First-principles data

[GGA-PBEsol] Ba2LaIrO6 (space group C2/m), (001) in-plane biaxial strain of -0.5%: net spin moment = 0.20 μB per atom
[AM05] SrMg2P2O8 (space group P-3) (remark: doubtful): directionally averaged hole effective mass (harmonic mean) = 4.044 m₀
[PET-OMat-S (machine-learned potential)] CuGaSnSe4 (space group I-4), (001) in-plane biaxial strain of -1%: atomic volume = 25.7 Å^3/atom
[HSE] Mg2Cd3S2Te3 (space group R3m), lattice fixed to that of Mg2Zn3S2Te3: calculated Eg = 1.42 eV
[r²SCAN] Sr4N2FI (space group R-3m): atomic volume = 22.8 Å^3/atom
[WC] AuAg (space group Pm-3m): average DOS within approximately ±0.2 eV of the Fermi level = 0.294 states/eV per atom, ΔE (vs. I41/amd phase) = 49.08 meV atom⁻¹
[r²SCAN] Sc5Sb4Se (space group I4/m), uniaxial strain ε = -0.75% along [100]: unit-cell parameter c = 5.833 angstrom, density ρ = 5.375 g/cc, mean distance to the closest neighbouring atom = 2.857 angstrom, shortest Sc nearest-neighbour distance = 2.816 angstrom, distance from Sc to its farthest first-shell neighbor = 2.938 angstrom, mean transverse normal strain = 0.152 %
[MACE-MPA-0 (machine-learned potential)] delafossite AgAlO2 (space group R-3m), -1.6% uniaxial strain along [1-100]: atomic volume = 11.4 Å^3/atom; vs measured: unstrained AgAlO2 (P63/mmc): volume 11.09 Å³/atom (diffraction)
[HSE] Zn3Pb2S4Se (space group I-4m2), lattice fixed to that of Zn3Hg2S4Se: calculated Eg = 0.34 eV
[HSE] Gd4BiSbS4 (space group P4/mmm): max. atomic spin moment ms = 6.880 Bohr magnetons
[SevenNet-0 (machine-learned potential)] CaTiF5 (space group C2/c): atomic volume = 15.4 Å^3/atom; vs measured: volume 14.94 Å³/atom (293 K, diffraction)
[PBEsol+SOC] SrPtAg4 (space group P-6m2): average DOS within approximately ±0.2 eV of the Fermi level = 0.302 states/eV per atom